DFT (PBEsol) gives a monoclinic Sc4AuSe3(110) slab (P2/c) (9.8 Å film) a vacuum work function of 3.30 eV. HSE06 hybrid DFT gives the Cd_{i}^{0} defect in rhombohedral potassium hexachlorocadmate (R-3c) (44-atom cell, from the pure elements) (remark: doubtful: it includes the strain energy of another functional's geometry) a formation energy E_f of 2.28 eV. DFT-LDA gives Mn5Fe2 (C2/c) a D(E) averaged from about 0.4 eV below to about 0.4 eV above EF of 1.227 states/eV per atom. r2SCAN+rVV10 predicts that a sheet of Al2Se3 (P3m1) (2 layers) (remark: doubtful: the gap is so narrow that the bands may be crossed or inverted) has a calculated band gap of 0.06 eV. As measured, bulk Al2Se3 (defect wurtzite, P63mc) has a band gap of 3.1 eV (300 K). r2SCAN meta-GGA predicts that I substituting for Te (site 1 of 3) in Ag2SnTe3 (Fdd2) (1 in 12) has a substitutional energy of 0.27 eV. HSE06 hybrid DFT gives the Ba_{Sr} defect (site 1 of 2) in hexagonal SrAuP (P-6m2) (1 in 12) (remark: doubtful: it includes the strain energy of another functional's geometry) a substitutional energy of 0.05 eV. HSE06+D3(BJ) gives Br substituting for S in BSF (Amm2) (1 in 8) a calculated HOMO-LUMO energy gap ΔEHL of 0.000 eV. HSE06 hybrid DFT gives a fluorite calcium fluoride(311) slab (21.2 Å film) a calculated direct band gap of 7.615 eV. As measured, bulk CaF2 (Fm-3m) has a smallest direct gap of 12.1 eV (far-UV reflectance). r2SCAN+D3(BJ) gives the V_{Se}^{0} defect (site 1 of 2) in rhombohedral Mo2S3Se (R3m) (36-atom cell) a mean radial displacement of the defect's first coordination shell (positive outward) of -0.033 Å and a max. displacement of host atoms of 0.035 Å. DFT (PBEsol) gives HfMo2CrN4 (Pm) a D(E) averaged from about 0.4 eV below to about 0.4 eV above EF of 0.409 states/eV per atom, a spin polarization near the Fermi level of -2.27 % and a largest on-site spin moment of 1.774 Bohr magnetons. rVV10 gives Sn substituting for Ti in TiMnTe4 (P-3m1) (1 in 4) a D(E) averaged from about 0.4 eV below to about 0.4 eV above EF of 0.629 states/eV per atom, a spin polarization near the Fermi level of -8.86 % and a largest on-site spin moment of 3.262 Bohr magnetons. HSE06 hybrid DFT gives a monoclinic ScGa2AlO6(001) slab (C2/c) (7.7 Å film) an E_surf of 1.45 J m-2.